Simulation summary

| formula | symmetry | expt. | theory | cell volume per atom [Å³/atom] |
|---|---|---|---|---|
| BaMn2N2 | P-3m1 | - | r2SCAN+rVV10 | 14 |
| Ir2NbGa | P6_3/mmc | - | PBE | 16 |
| defect chalcopyrite HgIn2Te4 | I-4 | volume = 33.81 Å³/atom (diffraction) | HSEsol | 34 |
| Cr2Co4GeTe | P4/mmm | - | PBE | 13 |
| rock-salt PbS | - | volume = 26.15 Å³/atom (diffraction) | r2SCANh | 27 |
| alpha′-FeCo | - | volume = 11.66 Å³/atom (diffraction) | PBE | 12 |
| Ca3InAs3 | Pnma | - | r2SCAN | 26 |
| CdNiTe | F-43m | - | r2SCAN | 20 |